Computed values

Formula; Symmetry; System; Functional; Remark; Calculated smallest direct gap [eV]; measured
LaCN₂F; Cmcm, No. 63; (1 0 0) slab, 5.8 Å film; hybrid DFT (HSE06); -; 4.302; -
AgH₃NBr; P2₁/m, No. 11; (0 1 0) slab, 14.8 Å film; hybrid DFT (HSE06); -; 3.728; -
CaHgBr₂; R3̄m, No. 166; (112̄0) slab, 6.2 Å film; r2SCAN+SOC; -; 4.026; -
Sr2AgO2Br; R-3m; (11-20) surface, 4.0 Å film; WC; -; 2.613; -
Ag2CdSiS2Se2; Fmm2; -; hybrid DFT (HSE06); -; 1.719; -
Rb4SSe; R-3m; -; PBEsol+D3(BJ); -; 1.945; -
Pb₂CGe; R3m, No. 160; (112̄0) slab, 4.0 Å film; PBEsol+D3(BJ); -; 0.530; -
Zr2N2Se; P63/mmc; -; HISS; -; 2.959; -
Pb₃Sn₂S₃Se₂; I4mm, No. 107; (1 1 0) slab, 11.8 Å film; DFT-LDA; -; 1.081; -
InAlAsSb; P3m1, No. 156; (112̄0) slab, 8.6 Å film; DFT (PBEsol); -; 1.262; -
CaS₂C₂O₆F₆; R3̄, No. 148; two-dimensional crystal, 2 layers; DFT-LDA; -; 6.950; -
MgZn5O6; C2/m; (100) surface, 19.1 Å film; hybrid DFT (HSE06); -; 2.722; -
K2PbSeTe; P21/m; (010) surface, 13.5 Å film; DFT (PBEsol); -; 1.347; -
SbAlTe₃; P1̄, No. 2; (1 0 0) slab, 8.1 Å film; DFT (r2SCAN); -; 1.381; -
orthorhombic antiperovskite Ba₃GeO; -; (1 0 0) slab, 15.1 Å film; sX-LDA; doubtful: the gap is so narrow that the bands may be crossed or inverted; 0.107; Ba3GeO (Pnma): optical gap = 0.58 eV (at an unstated temperature, by diffuse reflectance, on a polycrystal)
AgCl; R3m, No. 160; (112̄0) slab, 10.4 Å film; MVS; -; 2.245; bulk AgCl (Fm-3m): smallest direct gap = 5.15 eV
Sc₂BiSbTe₆; Pm, No. 6; two-dimensional crystal, 1 layer; hybrid DFT (HSE06); -; 1.592; -
InSbO₃; R3̄, No. 148; two-dimensional crystal, 2 layers; HSEsol; -; 4.249; -
In₂Ga₂BAs₅; Cm, No. 8; (0 1 0) slab, 5.9 Å film; HSEsol; -; 0.970; -
AgCd2GaSe4; I-42m; (100) surface, 15.0 Å film; hybrid DFT (HSE06); -; 1.707; bulk AgCd2GaSe4 (Pmn21): band gap = 1.7 eV (293 K, optical absorption edge)
AlSiP₃; Pnma, No. 62; (1 0 0) slab, 5.9 Å film; PBEsol+D3(BJ); doubtful: the cells may differ in a second way, such as a distortion that only some of them made, so their differences needn't come from the stated change; 1.266; -
Zn₂GaPN₄; I4̄, No. 82; (1 0 0) slab, 11.1 Å film; vdW-DF2; -; 0.713; -
CsPbAs; R3m; (010) surface, 10.9 Å film; HISS; -; 1.108; -
LaInO₃; P2₁/m, No. 11; -; rVV10; -; 2.632; -
Sr₃Cd₂P₄; C2/m, No. 12; (0 1 0) slab, 8.6 Å film; hybrid DFT (HSE06); -; 0.782; -
Fr₂NaAsBr₆; Fm3̄m, No. 225; (1 1 0) slab, 15.6 Å film; HSE12; -; 3.730; -
Cu₂SnS₂Se; Cmc2₁, No. 36; (1 1 0) slab, 11.6 Å film; hybrid DFT (HSE06); -; 0.637; -
PbCdZn₂Se₄; I4̄, No. 82; -; r2SCAN+SOC; -; 1.903; -
SrGeF; -; (11-20) film, about 8 Å thick (on the ordered crystal's own axes), with Sn for the outermost Ge; hybrid DFT (HSE06); -; 0.666; -
In2GaAsSb2; I-4m2; (100) surface, 4.4 Å film; DFT (PBEsol); -; 0.808; -
Li2PtO3; C2/m; (010) surface, 9.0 Å film; hybrid DFT (HSE06); -; 0.743; bulk Li2PtO3 (C2/m): band gap = 2.3 eV (UV-visible reflectance)
MgSO₄; I4₁/amd, No. 141; (1 1 0) slab, 7.0 Å film; r2SCAN+rVV10; -; 5.839; -